First-principles data

cubic YPb3 (Pm-3m); r2SCAN; lowest ω_opt(Γ) (< 0 if imaginary): 64.06 cm^-1
tetragonal Ti2RuNiBi2 (I-42d); PBEsol; average electron effective mass: 0.92 mₑ
rhombohedral KInO2 (R-3m); HSE06; calculated VBM–CBM gap: 3.74 eV
urea phase IV (CH4N2O), at 2 GPa; RS-DDH; calculated direct band gap: 8.955 eV
triclinic C10H10FeN4O10 (P-1), at 1.5 GPa; PBEsol+DMFT; calculated VBM–CBM gap: 1.29 eV
tetragonal Mo5RuGe2 (P-4m2); PBEsol; density of states within about 0.2 eV of the Fermi energy: 0.676 states/eV per atom; GH: 103.9 GPa; polycrystalline Young's modulus (Hill): 274.9 GPa; elastic modulus C11: 424.0 GPa; elastic modulus C12: 175.9 GPa; elastic modulus C13: 170.1 GPa
K2NiF4-type Sr2VO4, -1.5% biaxial strain in the (001) plane; r2SCAN; volume per atom: 12.9 Å³ per atom [measured: unstrained Sr2VO4 (I4/mmm): volume 13.22 Å³/atom (diffraction)]
tetragonal SrHfO3 (I4/mcm), -0.75% uniaxial strain along [110]; r2SCAN; average electron effective mass: 0.62 mₑ
trigonal Mg3Hg5S7Se (P3m1); HSE06 (remark: doubtful: it includes the strain energy of another functional's geometry); ΔHf: -0.71 eV/atom
trigonal Sc2GeTe (P3m1), P3m1 order with 38% unlike pairs; MACE-MPA-0 (machine-learned potential); bulk modulus K: 61 GPa
Ti4ZnRh (P4/nmm), +1.5% uniaxial strain along [110]; r2SCAN; calculated VBM–CBM gap: 0.00 eV
rhombohedral YHfN2 (R-3m); PBEsol; unit cell dimension a: 3.270 Å; cell parameter along the c axis: 16.29 Å; density: 9.756 g/cm3; mean nearest-neighbour (NN) spacing: 2.289 Å
monoclinic Ga2Al3O8 (C2/m); MACE-MPA-0 (machine-learned potential); bulk modulus K: 157 GPa
AlB2-type uranium disilicide, +3% biaxial strain in the (10-10) plane, other dimensions held; HSE06; net spin moment: 0.68 Bohr magnetons per atom
PbCdSe2 (Pmmn); vdW-DF3-opt2; volume per atom: 29.2 Å³ per atom
TiNbAlC (P-6m2); SevenNet-0 (machine-learned potential); bulk modulus K: 146 GPa [measured: TiNbAlC (alloy, P63/mmc): bulk modulus 183 GPa (synchrotron XRD in diamond anvil cell)]
tetragonal Ag2MnGeSe4 (I-42m); r2SCAN; calculated VBM–CBM gap: 0.29 eV
monoclinic In2Ga3N5 (Cm); r2SCAN; calculated direct band gap: 0.864 eV [measured: In2Ga3N5 (alloy, P63mc): band gap 2.05 eV (film, optical transmission)]
trigonal LiSmPd2P2 (P-3m1), -1.2% uniaxial strain along [1-100]; PBEsol+DMFT (remark: 4f levels left out); calculated VBM–CBM gap: 0.00 eV
AgHgPS4 (I-4), on the lattice of NaHgPS4; AM05; calculated VBM–CBM gap: 0.89 eV [measured: unstrained AgHgPS4 (Pc): band gap 2.63 eV (optical band gap)]
tetragonal ZrCoZn5 (P4/mmm); PBEsol+DMFT; largest long-lived d-shell local moment in the paramagnetic state: 0.345 μ_B; highest instantaneous on-site magnetic moment of the d electrons: 1.348 μ_B; quasiparticle mass renormalisation: 1.282
tetragonal CsNa2BiSe4 (I-42m); PBEsol; average electron effective mass: 0.64 mₑ
orthorhombic CdHg2Te3 (Cmc2_1); r2SCANh; calculated VBM–CBM gap: 0.55 eV
hexagonal Au2Bi3 (P6_3/mmc); PET-OMat-S (machine-learned potential); GH: 9.16 GPa; polycrystalline Young's modulus (Hill): 26.36 GPa; elastic modulus C11: 80.57 GPa; elastic modulus C12: 69.10 GPa; elastic modulus C13: 67.38 GPa; elastic modulus C33: 80.34 GPa
cubic MgCo6GaC2 (Fm-3m); PBEsol; bulk modulus K: 237 GPa
hexagonal SnSSe (P6_3mc); DD-RSH-CAM; calculated direct band gap: 1.902 eV
antiperovskite Ba3SnO, +1.2% biaxial strain in the (110) plane; r2SCAN; total energy per atom referenced to zero strain: 2.295 meV atom⁻¹; direction-averaged in-plane stress σip (positive for tension): 0.960 GPa
tetragonal Ba2TeSe (P4/mmm); PBEsol; direction-averaged hole mass mh (harmonic mean): 0.233 mₑ
orthorhombic Ti3Ru3IrPt2Sn3 (Imm2), +0.75% uniaxial strain along [100]; HSE06; calculated VBM–CBM gap: 0.00 eV
TiRuAl2 (F-43m), +1.5% biaxial strain in the (111) plane; vdW-DF-C09; direction-averaged hole mass mh (harmonic mean): 0.612 mₑ
ScSbSe3, atomically thin sheet; r2SCAN (remark: doubtful); ionization potential: 6.55 eV
CsSnSb (P63mc); TPSS; calculated VBM–CBM gap: 0.35 eV